Simulation summary

Within DFT-PBEsol, rhombohedral AlGa6P3As4 [R3m] is found to have a formation energy from the elements of -0.4 eV per atom. rhombohedral ordered Hg0.4Zn0.6S [R3m] was studied in DFT-r2SCAN, where its formation energy from the elements equals -0.7 eV per atom. NbCu2Pt [P4/mmm] was studied in DFT-PBEsol, where its formation energy from the elements equals 0.0 eV per atom. HgAlPSe [R3m] was studied in LAK (remark: doubtful: it includes the strain energy of another functional's geometry), where its formation energy from the elements equals -0.4 eV per atom. Zr2TeSe6 [C2/m] was studied in DFT-r2SCAN, where its formation energy from the elements equals -1.0 eV per atom. orthorhombic CuAsS [Pmn21] was studied in DFT-HSE06 (remark: doubtful: it includes the strain energy of another functional's geometry), where its formation energy from the elements equals 0.0 eV per atom. As measured, CuAsS (Pnma) has a formation enthalpy of -0.2215 eV/atom (298 K, EMF with Cu+ solid electrolyte). AuCuSi [F-43m] was studied in DFT (LDA), where its formation energy from the elements equals 0.0 eV per atom. Within DFT-HSE06, monoclinic ordered In0.75Al0.25Bi [Pm] is found to have a formation energy from the elements of 0.0 eV per atom.